DFT results

Calculations on monoclinic CsV3O8 in P21/m with PBE+U yield a lattice parameter a of 5.147 Å, a unit-cell edge length b of 8.763 Å, a c-axis lattice parameter of 8.513 Å and a β (conventional cell) of 97.80 °.
As measured, unstrained VO2 (P42/mnm) has a volume of 9.77 Å³/atom (diffraction). With PET-OMat-S (machine-learned potential), we obtain for tetragonal rutile VO2 (-2% uniaxial strain parallel to [001]) (remark: doubtful: it relaxed to a cell whose proportions differ from the given one's by over 8%) a volume per atom of 10.2 Å³/atom.
Calculations on La2TaNbO8 in P2 with PBEsol yield a volume per atom of 13.5 Å³/atom.
Calculations on cubic Ta3Ge in Pm-3m with PBE (remark: doubtful) yield a mean carrier speed at the Fermi energy of 3.349 10⁵ m/s.
Calculations on a 2D slab of HfSSe with PBE (remark: doubtful) yield a valence band maximum below the vacuum level of 5.80 eV.
With MACE-MPA-0 (machine-learned potential), we obtain for Ta3Se8 in R-3 an E_form of -0.39 eV/atom.
Calculations on a sheet of InGaS2 with PBEsol+SOC (remark: doubtful) yield a valence band maximum below the vacuum level of 6.53 eV.
With LDA, we obtain for trigonal CSi2 in P-3m1 (+1.5% uniaxial strain parallel to [11-20]) a calculated bandgap energy of 0.00 eV.